Computed values

- MnAlSi (I4mm): PBEsol+DMFT theoretical band gap 0.38 eV
- Na₂MgSnSe₄ (I4̄), (1 0 0)-oriented surface, 6.9 Å thick: HSE theoretical band gap 2.71 eV
- CoNiZn₂ (Fm3̄m): PBEsol+DMFT theoretical band gap 0.00 eV
- Ag₂HgSiS₃Te (Cm), (0 1 0)-oriented surface, 4.0 Å thick: vdW-DF3-opt1 theoretical band gap 1.45 eV
- α-osmium tetraphosphide, (0 1 0)-oriented surface, 18.7 Å thick: HSE theoretical band gap 1.04 eV; vs measured: bulk OsP4 (r, CdP4 type, P21/c): band gap = 0.4 eV (powder, 300 to 500 K, thermal gap, twice the resistivity activation energy, resistivity vs temperature)
- ordered Hg₀.₂₅Zn₀.₇₅Se (P3m1), (112̄0)-oriented surface, 10.1 Å thick: HSE theoretical band gap 2.14 eV
- osmium ditelluride (Pnnm), (0 1 0)-oriented surface, 9.6 Å thick: DFT-LDA theoretical band gap 0.00 eV
- BaSrPt₂Ga₂ (P3̄m1), (112̄0)-oriented surface, 6.5 Å thick: HSE theoretical band gap 0.00 eV
- Ca₄Bi₄O₈IBrCl₂ (Cm): HSE theoretical band gap 4.31 eV
- Ca₂AuP (Cm): MN15-L theoretical band gap 0.59 eV
- LaSc₂Ni (P4/mmm), (1 1 0)-oriented surface, 9.2 Å thick: HSE theoretical band gap 0.00 eV
- Rb2TiF5 (Immm): HSE theoretical band gap 2.86 eV
- ordered Sn₀.₅Ge₀.₂₅Si₀.₂₅ (I4̄2d), (1 1 0)-oriented surface, slab thickness 8.6 Å, H-passivated: rev-vdW-DF2 theoretical band gap 0.98 eV
- Zr₃N (R3̄c), (112̄0)-oriented surface, 14.0 Å thick: HSEsol theoretical band gap 0.00 eV
- D03 Fe₃Ge: GGA-PBEsol theoretical band gap 0.00 eV
- LaYInGa (P4mm), (1 1 0)-oriented surface, 10.4 Å thick: optPBE-vdW theoretical band gap 0.00 eV
- Ti₂Ni₃Si₄ (Cmce), (1 1 0)-oriented surface, 9.4 Å thick: GGA-PBEsol theoretical band gap 0.00 eV
- MgAu2AgAl2 (P-3m1): HSE theoretical band gap 0.00 eV
- SnAsSe₃ (P6₃mc), 2D form, 3 monolayers: HSE06+D3(BJ) theoretical band gap 0.00 eV
- LaTaN2O (Pmc21), (010) surface, 11.3 Å film: HISS theoretical band gap 2.92 eV; vs measured: bulk LaTaN2O (monoclinic perovskite, C2/m): band gap = 1.95 eV (powder, UV-vis diffuse reflectance)
- WIrCo₂, film, in (010) orientation,, ~9 Å thick ({10-10} of the parent hexagonal lattice): PBEsol+DMFT theoretical band gap 0.00 eV
- Zn₂GeTe₄ (I4̄2m), (1 0 1)-oriented surface, 10.6 Å thick: HSE theoretical band gap 1.79 eV
- CaAlSiH (P3m1): GGA-PBEsol (remark: doubtful: the gap is so narrow that the bands may be crossed or inverted) theoretical band gap 0.14 eV
- Pb₃S₂Se (Immm), (1 0 0)-oriented surface, 8.4 Å thick: HSEsol+SOC theoretical band gap 1.33 eV
- VMoMnFeAl (R3m), (112̄0)-oriented surface, 4.1 Å thick: HISS theoretical band gap 0.00 eV
- ordered In₀.₅Ga₀.₅Bi (C2/m), (1 1 0)-oriented surface, 4.3 Å thick: HSE12s theoretical band gap 0.00 eV
- Ag₃BrI₂ (Imm2), (0 1 0)-oriented surface, 13.5 Å thick: HSEsol theoretical band gap 2.57 eV
- wurtzite gallium monoarsenide (P6₃mc): HSE theoretical band gap 1.35 eV; vs measured: GaAs (phase not stated): band gap = 1.4 eV (direct, absorption edge)
- Sr₂Pt₂In (C2/c), (0 1 0)-oriented surface, 11.9 Å thick: HSE theoretical band gap 0.00 eV
- Ba3CaMg (Cmcm): HSE theoretical band gap 0.00 eV
- VTa2NbC4 (R-3m), (11-20) surface, 6.2 Å film: HSE12 theoretical band gap 0.00 eV
- AuZnGe (F4̄3m), (1 1 0)-oriented surface, 8.6 Å thick: HSE theoretical band gap 0.00 eV